CaTaN2 (R-3m): calculated and measured properties

Formation energy: calculated: DFT-r2SCAN -1.433 eV/atom; PET-MAD-S 1.6 (machine-learned potential) -1.456 eV/atom; SG4 -1.303 eV/atom; r²SCAN+rVV10 -1.507 eV/atom; DFT-PBE -1.219 eV/atom; DFT-HSE06 -1.262 eV/atom; RPA@r²SCAN -1.28 eV/atom; r²SCAN+SOC -1.426 eV/atom; BEEF-vdW -1.189 eV/atom; r²SCAN+D3(BJ) -1.507 eV/atom; optB88-vdW -1.585 eV/atom; PET-OMat-S (machine-learned potential) -1.297 eV/atom; DFT-PBEsol -1.394 eV/atom | expt.: -643.7 kJ/mol, or -1.668 eV/atom (formation enthalpy, powder, high-temperature oxide melt drop solution calorimetry)